BEEF-vdW predicts that Ta5Al (C2/m) has an electronic density of states near the Fermi level (within about 0.2 eV) of 0.809 states/eV per atom.

MS0 predicts that ordered GeS0.8Se1.2 (P3m1) has an electronic density of states near the Fermi level (within about 0.4 eV) of 0.121 states/eV per atom.

Stillinger-Weber (force field) predicts that Cd7ZnSeTe7 (R3m) has a frequency of the lowest Γ-point optical mode (negative values denote imaginary frequencies) of 19.17 1/cm.

DFT (r2SCAN) gives NaCl-type LaN a length of lattice vector a of 5.305 Å, a ρ of 6.801 g cm⁻³, a mean NN distance of 2.653 Å, a shortest bond length from N to its first coordination sphere of 2.653 Å and a longest N–neighbour distance in the first coordination sphere of 2.653 Å. In experiments on it, a = 5.29 Å (B1) and the density is 6.73 g/cm³ (cubic, 298 K).

SCAN gives AlScPt2Ga2 (P-3m1) (on the lattice of MgScPt2Ga2) an electronic density of states near the Fermi level (within about 0.2 eV) of 0.385 states/eV per atom.

DFT (PBEsol) predicts that RbKAgP (P2_1/m) (remark: doubtful) has a hole effective mass mh* harmonically averaged over directions of 1.953 mₑ.

hybrid DFT (HSE06) predicts that Li8SnPbO8 (Amm2) has a theoretical lowest direct bandgap of 3.575 eV and a hole effective mass mh* harmonically averaged over directions of 2.181 mₑ.

hybrid DFT (HSE06) predicts that HfPoSe4 (P2/m) (remark: doubtful) has a hole effective mass mh* harmonically averaged over directions of 0.376 mₑ.

PET-OMAD-S+D3(BJ) (machine-learned potential) gives C10H10Cl2HgN6O2 (P-1) (at 1 GPa) an atomic volume of 9.8 Å3/atom. Measurements on C10H10Cl2HgN6O2 (P-1) at ambient pressure find a volume of 11.54 Å³/atom (298 K, diffraction).

DFT (r2SCAN) gives Sr2CoH5 (I4mm) a stiffness matrix element C13 of 20.93 GPa, a stiffness matrix element C33 of 100.4 GPa, a stiffness matrix element C44 of 27.85 GPa, a νH of 0.221, a polycrystalline longitudinal elastic wave velocity vl of 4.811 km s⁻¹ and a transverse elastic wave velocity in the polycrystal of 2.880 km s⁻¹.

rev-vdW-DF2 gives TaSn3S4Te4 (Pm) an E_form of -0.31 eV per atom.

hybrid DFT (HSE06) predicts that AgMnTe2 (R3m) (remark: not the ground state) has a magnetic moment per atom of 1.00 μB per atom.

DFT (r2SCAN) gives Ba2Y2Ge2O (I4/mmm) a length of lattice vector a of 4.700 Å, a length of lattice vector c of 17.47 Å, a ρ of 5.282 g cm⁻³ and a mean NN distance of 2.763 Å.

DFT (PBEsol) gives Co2AgCu (P4mm) a Hill-averaged Young's modulus of 178.3 GPa, a stiffness matrix element C11 of 274.8 GPa, a stiffness matrix element C12 of 93.18 GPa, a stiffness matrix element C13 of 144.7 GPa, a stiffness matrix element C33 of 205.7 GPa and a stiffness matrix element C44 of 90.40 GPa.

PET-OMat-S (machine-learned potential) predicts that Li4Pd2GaAl (P-6m2) has a frequency of the lowest Γ-point optical mode (negative values denote imaginary frequencies) of -173.0 1/cm.

r2SCAN+rVV10+SOC gives ScInS2 (P6_3/mmc) (+1% biaxial strain in the (10-10) plane, other dimensions held) a theoretical bandgap of 0.64 eV.

DFT (r2SCAN) predicts that 6H-ZnS (P63mc) has a hole effective mass mh* harmonically averaged over directions of 0.436 mₑ. Experiment gives ZnS (phase not stated) a hole mass of 0.59 m_e.

HSE12 gives MgAg5 (P-62m) a theoretical bandgap of 0.00 eV.

HISS+SOC predicts that Pd2AlPb (P2_1/c) has a theoretical bandgap of 0.00 eV.

hybrid DFT (HSE06) predicts that CsAlS2 (R-3m) has an effective mass of electrons of 0.43 mₑ.

SevenNet-l3i5 (machine-learned potential) predicts that RuIrCo4 (C2/m) has an atomic volume of 12.8 Å3/atom.

DFT (PBEsol) gives AgBC4N4 (P-43m) an effective mass of electrons of 2.76 mₑ.

DFT (r2SCAN) gives B2Al5P7 (R3m) a hole effective mass mh* harmonically averaged over directions of 0.381 mₑ.

DFT (PBEsol) predicts that Ba3SrPb2O8 (Amm2) (on the lattice of Ba3SrSn2O8) has an effective mass of electrons of 0.41 mₑ.

DFT (r2SCAN) gives Na2AlH5 (P4/mmm) an atomic volume of 12.1 Å3/atom.

DFT (PBEsol) gives AgInSn (F-43m) a stiffness matrix element C44 of 14.62 GPa, a νH of 0.400, a polycrystalline longitudinal elastic wave velocity vl of 3.249 km s⁻¹, a transverse elastic wave velocity in the polycrystal of 1.327 km s⁻¹ and a Debye temperature derived from elastic moduli of 154.9 K.

GAM predicts that Ag4WO5 (I4/m) (-2% biaxial strain in the (001) plane) has a strain-induced change in total energy of 3.627 meV per atom and an average in-plane stress (tensile positive) of -1.615 GPa.

MS-PBEl gives HfNbAg (I4mm) (on the lattice of HfZrAg) a theoretical bandgap of 0.00 eV.

DFT (PBEsol) gives MnPd5 (Amm2) (-0.75% uniaxial strain along [100]) (remark: doubtful: the result may have an error that comes from the set-up or the analysis) a highest spin magnetic moment among all atomic sites of 3.905 μ_B.

MACE-MPA-0+D3(BJ) (machine-learned potential) gives SrWO4 (P2/c) (+3% uniaxial strain along [001]) an atomic volume of 14.4 Å3/atom.

DFT (r2SCAN) predicts that Cu2HgSiSe4 (Pmn21) has a median energy of optical transitions of 3.894 eV.

DFT (LDA) predicts that Cd2Zn2Se3Te (C2) has a theoretical bandgap of 0.57 eV.